Calculations on Fe2Pd (P63/mmc, hexagonal) with PBEsol yield a formation energy of 0.19 eV atom⁻¹.

With SevenNet-0 (machine-learned potential), we obtain for CSi9 (Cm, monoclinic) (under uniaxial strain of -3.6% in the [001] direction) a mean atomic volume of 17.7 A^3/atom.

Calculations on CaO2Sr (P-6m2, hexagonal) (under uniaxial strain of +2% in the [1-100] direction) with PBEsol yield a strain averaged over the two transverse directions of -0.459 %.

Calculations on Ti2SiGe (Pmmm) with PBE yield a largest Ti–ligand distance in the first coordination shell of 2.921 angstrom.

With PET-OMat-S (machine-learned potential), we obtain for B2C2La (P4/mbm, tetragonal) ((001) plane strained biaxially by +2%) a mean atomic volume of 11.9 A^3/atom. As measured, unstrained B2C2La (P4/mbm) has a volume of 11.55 Å³/atom (diffraction).

With mBJ, we obtain for AlGaN3Y (Cm, monoclinic) (under uniaxial strain of +3% in the [100] direction) an electron effective mass m* of 0.79 m_0.

With r2SCAN, we obtain for HfNb2O8Ti (Pm, monoclinic) (under 4 GPa pressure) a largest O–ligand distance in the first coordination shell of 2.094 angstrom and a ΔV/V of -1.624 %.

Calculations on high-temperature clinoenstatite (MgSiO3) (C2/c) (+1% uniaxial strain along [100], other dimensions held) with PBE yield a static relative permittivity of 7.0. As measured, unstrained MgSiO3 (enstatite, Pbca) has a static permittivity of 8.23 (natural mineral).

With PBEsol, we obtain for CaPb2Ti2 (P4/nmm, tetragonal) (under 4 GPa pressure) a mean density of states in a window of roughly ±0.2 eV centred on EF of 1.615 states/eV per atom.

Calculations on Ag2F5Ni (C2/c, monoclinic) with PBE+U yield a formation energy of -1.71 eV atom⁻¹.

Calculations on rock-salt BaO (Fm-3m) (at 2 GPa) with r2SCAN yield a hole effective mass (harmonic mean over directions) of 1.001 m_0.

Calculations on AlAsIn2N2 (P3m1, trigonal) with PBEsol yield a mean atomic volume of 17.0 A^3/atom.

With Stillinger-Weber (force field), we obtain for Hg2SSe (P3m1) (+2.4% biaxial strain in the (0001) plane) a mean atomic volume of 27.3 A^3/atom.

Calculations on Al4As2PSb (Cm, monoclinic) with GFN1-xTB (tight binding) yield a frequency of the lowest Γ-point optical mode (negative values denote imaginary frequencies) of -25.76 cm⁻¹.

With PBE, we obtain for orthorhombic KNbO3 ((100) plane strained biaxially by +2%) a theoretical electronic band gap of 2.27 eV.

Calculations on Cu3Au-type MnPd3 with r2SCAN yield a mean atomic volume of 14.8 A^3/atom. Measurements on MnPd3 (I4/mmm) find a volume of 14.83 Å³/atom (diffraction).

With PBEsol, we obtain for GePt2Si (Pmc21, orthorhombic) ((001) plane strained biaxially by +1%) a cell parameter a of 3.688 angstrom, a b of 6.091 angstrom, a c-axis lattice parameter of 5.607 angstrom, a ρ of 12.94 g/cm3, a mean nearest-neighbour distance of 2.442 angstrom and a smallest first-neighbour distance of silicon of 2.399 angstrom.

Calculations on LaAu3SiAl (P2/m) (-3% uniaxial strain along [100]) with r2SCAN+D4 yield a mean density of states in a window of roughly ±0.2 eV centred on EF of 0.354 states/eV per atom.

With PBEsol, we obtain for CN5Ti6 (C2/m, monoclinic) ((001) plane strained biaxially by +3%) a mean density of states in a window of roughly ±0.4 eV centred on EF of 0.415 states/eV per atom.

Calculations on AuIn (Pm-3m) with PET-OMat-S (machine-learned potential) yield a relative energy E_rel (reference: P4/mmm structure) of 14.49 meV per atom.

Calculations on AsCa4Sn (I4mm, tetragonal) with MACE-MPA-0 (machine-learned potential) (remark: without LO-TO splitting) yield a highest Γ-point phonon frequency of 212 cm⁻¹.

With MEAM (force field), we obtain for Co7Fe2Ni (P3m1, trigonal) ((0001) plane strained biaxially by +1.5%) a mean atomic volume of 11.4 A^3/atom.

With PBE, we obtain for VP2O7 (P21) (+2.4% biaxial strain in the (100) plane, other dimensions held) a theoretical electronic band gap of 0.16 eV.

With PET-MAD-S 1.6 (machine-learned potential), we obtain for CuFPSn (P4/mmm, tetragonal) a formation energy of -0.72 eV atom⁻¹.